DFT results

* AgCuZnF6 in C2/c: r2SCAN+U maximum integrated spin magnetization within an atomic sphere 0.81 μ_B, energy of the lowest competing magnetic order relative to the lowest altermagnetic order -8.6 meV per magnetic atom
* Ga12RhU4 in Im-3m: r2SCAN maximum integrated spin magnetization within an atomic sphere 2.30 μ_B, energy of the lowest competing magnetic order relative to the lowest altermagnetic order -22 meV per magnetic atom
* CuS5TiY2 in Cmc21: r2SCAN maximum integrated spin magnetization within an atomic sphere 0.66 μ_B, energy of the lowest competing magnetic order relative to the lowest altermagnetic order -45 meV per magnetic atom
* AgMnPd2 in P4/mmm: r2SCAN maximum integrated spin magnetization within an atomic sphere 4.10 μ_B
* CaMoO6Sb in C2/c: r2SCAN+U maximum integrated spin magnetization within an atomic sphere 0.53 μ_B
* Cr2Rh3Zn in Pmmm: r2SCAN maximum integrated spin magnetization within an atomic sphere 2.76 μ_B
* M-type GdO4Ta: r2SCAN maximum integrated spin magnetization within an atomic sphere 6.87 μ_B
* MnMoO6Sr2 in P21/c: r2SCAN+U maximum integrated spin magnetization within an atomic sphere 4.16 μ_B, energy of the lowest competing magnetic order relative to the lowest altermagnetic order -3.4 meV per magnetic atom [experiment: ordered moment 4.17 μB (for Mn, 1.8 K, neutron powder diffraction)]
* NiO6SbV in P-31c: r2SCAN+U maximum integrated spin magnetization within an atomic sphere 1.74 μ_B, energy of the lowest competing magnetic order relative to the lowest altermagnetic order -0.6 meV per magnetic atom
* Co2Ga2Hf4In3 in P2/m: r2SCAN maximum integrated spin magnetization within an atomic sphere 0.88 μ_B
* Au2CoTa in P4mm: r2SCAN maximum integrated spin magnetization within an atomic sphere 1.79 μ_B
* Ag3CsGd2Se5 in Cmcm: r2SCAN+rVV10 maximum integrated spin magnetization within an atomic sphere 6.98 μ_B, energy of the lowest competing magnetic order relative to the lowest altermagnetic order -2.0 meV per magnetic atom
* Na4FeO3 in P21/c: r2SCAN+U maximum integrated spin magnetization within an atomic sphere 3.26 μ_B, energy of the lowest competing magnetic order relative to the lowest altermagnetic order -0.3 meV per magnetic atom
* Ge2La3Y in Immm: r2SCAN maximum integrated spin magnetization within an atomic sphere 0.20 μ_B
* BFeO4Pb in Pnma: r2SCAN+U maximum integrated spin magnetization within an atomic sphere 3.95 μ_B, mean spin splitting ⟨ΔEs⟩ of the filled bands (topmost 1 eV) 0.025 eV, average spin splitting within 1 eV above the conduction band minimum 0.006 eV, energy of the lowest competing magnetic order relative to the lowest altermagnetic order 8.2 meV per magnetic atom
* AmLa6O12 in R-3: r2SCAN maximum integrated spin magnetization within an atomic sphere 3.34 μ_B
* IrO6RhSr2 in C2/m: r2SCAN maximum integrated spin magnetization within an atomic sphere 0.71 μ_B
* MnNiPtZn in I-4m2: r2SCAN maximum integrated spin magnetization within an atomic sphere 3.86 μ_B
* CeSTe in Pnma: r2SCAN+rVV10 maximum integrated spin magnetization within an atomic sphere 0.32 μ_B, mean spin splitting ⟨ΔEs⟩ of the filled bands (topmost 1 eV) 0.010 eV, average spin splitting within 1 eV above the conduction band minimum 0.005 eV, energy of the lowest competing magnetic order relative to the lowest altermagnetic order -0.4 meV per magnetic atom
* Ba2Fe2OS2F2 in I4/mmm: r2SCAN maximum integrated spin magnetization within an atomic sphere 3.26 μ_B, energy of the lowest competing magnetic order relative to the lowest altermagnetic order -49 meV per magnetic atom
* Mn6PdRh5 in Cmmm: r2SCAN maximum integrated spin magnetization within an atomic sphere 3.99 μ_B, energy of the lowest competing magnetic order relative to the lowest altermagnetic order -54 meV per magnetic atom
* VMn2Si6 in C222: r2SCAN maximum integrated spin magnetization within an atomic sphere 1.18 μ_B, energy of the lowest competing magnetic order relative to the lowest altermagnetic order -107 meV per magnetic atom
* C3Cr4Ge3Ta2 in C2/c: r2SCAN maximum integrated spin magnetization within an atomic sphere 1.70 μ_B, energy of the lowest competing magnetic order relative to the lowest altermagnetic order -34 meV per magnetic atom
* Ca2FeNZn in P4/mmm: r2SCAN maximum integrated spin magnetization within an atomic sphere 2.29 μ_B